Computed values

Q: What does PET-OMat-S (machine-learned potential) give for a free-standing 2D crystal of NiCoSeTe?
A: The heat of formation is -0.16 eV atom⁻¹.

Task: estimate the DFT-PBEsol result for anti-Ruddlesden–Popper Ba₄As₂O (biaxial ε_∥ = +0.8%, (100) plane).
Answer: volume per atom 32.9 Å^3/atom

Task: estimate the PET-OMat-S (machine-learned potential) result for Mn3Ge (Pm-3m).
Answer: lowest zone-centre optic mode frequency (negative when imaginary) 200.4 cm^-1

As measured, PdMg (Pm-3m) has a volume of 15.19 Å³/atom (diffraction).
Task: estimate the MACE-MPA-0 (machine-learned potential) result for B2 PdMg.
Answer: volume per atom 16.1 Å^3/atom

Q: What does DFT (LDA) give for trigonal SnZr₂MoS₈ (P3m1)?
A: The volume per atom is 19.9 Å^3/atom.

Task: estimate the DFT-PBE result for Sb2FeNiS2 (Pm) (remark: doubtful).
Answer: heat of formation -0.08 eV atom⁻¹

Q: What does DFT-r2SCAN give for tetragonal Mg₆VO₈ (I4/mmm)?
A: The maximum local spin moment is 0.950 Bohr magnetons.

Task: estimate the DFT (LDA) result for Hf5CN4 (R-3m) (+0.75% biaxial strain in the (0001) plane).
Answer: electronic density of states near the Fermi level (within about 0.2 eV) 0.275 states/eV per atom, elastic strain energy 1.871 meV atom⁻¹ and average in-plane stress (tensile positive) 4.004 GPa